DFT results

| crystal | symmetry | case | theory | remark | highest optical phonon frequency at Γ [cm^-1] | observed |
|---|---|---|---|---|---|---|
| bismuth niobate | P2/c, no. 13 | - | r²SCAN | without LO-TO splitting | 741 | BiNbO4 (Pnna): highest zone-centre phonon = 894 cm⁻¹ (powder, Raman scattering at room temperature) |
| LaAuPb | P63mc | - | GGA-PBEsol | without LO-TO splitting | 136 | - |
| LuWO4 | P2/c | +2.4% biaxial strain in the (010) plane, other dimensions held | MACE-MPA-0 (machine-learned potential) | without LO-TO splitting | 689 | - |
| Ca3PbF8 | Pm-3m, no. 221 | -0.8% biaxial strain parallel to (001) | r²SCAN | without LO-TO splitting | 402 | - |
| BaPt4Cd | F-43m, no. 216 | +2% biaxial strain parallel to (001) | PET-MAD-S 1.6 (machine-learned potential) | without LO-TO splitting | 189 | - |
| Sr2K2NiO2S2 | I4/mmm, no. 139 | cell parameters taken from Sr2K2NiO2Se2 | r²SCAN | without LO-TO splitting | 373 | - |
| YHgO6I | P312, no. 149 | - | r²SCAN+D3(BJ) | without LO-TO splitting | 723 | - |
| MnRuRhGe | F-43m, no. 216 | - | GGA-PBEsol | without LO-TO splitting | 249 | - |
| BaCa2PAs | P4mm, no. 99 | cell parameters taken from BaCa2PSb | GGA-PBEsol | without LO-TO splitting | 312 | - |
| D019 Fe3Sn | - | shear strain of +3.6% between the [11-20] and [0001] directions | r²SCAN | without LO-TO splitting | 269 | - |
| Ta2TiCo9 | P-3m1 | +3% biaxial strain in the (0001) plane, other dimensions held | r²SCAN | without LO-TO splitting | 270 | - |
| InAsS3 | C2/m | on the lattice of InSbS3 | HSE06+D3(BJ) | without LO-TO splitting | 354 | - |